Simulation summary

ZnFe2HfO6 [R3], +0.75% shear strain between [0001] and [11-20] | GGA-PBE | net spin moment 0.00 Bohr magnetons per atom
PtCuAl4 [P4/mmm], at 2.5 GPa | TPSS | electronic density of states near the Fermi level (within about 0.2 eV) 0.352 states/eV per atom
orthorhombic zinc metasilicate [#62] | rigid-ion Morse (force field) | average volume per atom 8.6 A^3/atom [expt.: ZnSiO3 (C2/c): volume = 11.05 Å³/atom (diffraction)]
demicheleite-(I) (bismuth sulfide iodide) | r2SCAN+rVV10 | electron effective mass 0.35 mₑ
trigonal Ga$_5$AlP$_6$ [#156] | PET-OMat-S (machine-learned potential) | average volume per atom 20.9 A^3/atom
rhombohedral Ga$_5$AlN$_6$ [#146] | r²SCAN | electron effective mass 0.21 mₑ
cubic indium [#220] | DFT-LDA | average volume per atom 24.4 A^3/atom [expt.: In (I4/mmm): volume = 25.49 Å³/atom (diffraction)]
Sr2Mn2O5 [Pbam] | r²SCAN (remark: not the ground state) | largest local magnetic moment (spin contribution) 3.638 μ_B [expt.: ordered moment = 3.44 μB (for Mn, at 20 K, by neutron diffraction, on a powder)]
weberite-type Y$_3$TaO$_7$ [#20] | SevenNet-0 (machine-learned potential) | enthalpy of formation -3.44 eV per atom
L21 AuAgZn$_2$ | PBE+D3 | computed VBM–CBM gap 0.00 eV
WZ gallium(III) arsenide | GFN1-xTB (tight binding) | average volume per atom 24.1 A^3/atom [expt.: GaAs (F-43m): volume = 22.59 Å³/atom (diffraction)]
cubic platinum silicide [#221], 12 GPa | DFT-LDA | average volume per atom 13.4 A^3/atom [expt.: PtSi (Pnma) at ambient pressure: volume = 14.95 Å³/atom (diffraction)]
tetragonal Hf$_2$TiSiO$_8$ [#119] | GGA-PBEsol | enthalpy of formation -3.24 eV per atom
orthorhombic IrWO$_5$ [#38], -0.8% (001) biaxial strain | MACE-MPA-0 (machine-learned potential) | average volume per atom 13.5 A^3/atom
orthorhombic Na$_4$Mg$_2$SeS$_3$ [#42] | r²SCAN | unit-cell edge length a 8.864 angstrom | b lattice parameter 8.873 angstrom | lattice constant c 12.88 angstrom | mass per unit volume 2.071 g/cc | nearest-neighbor distance averaged over all atoms 2.638 angstrom
In3Li5O4 [C2/m] | MACE-MPA-0 (machine-learned potential) | incompressibility 31 GPa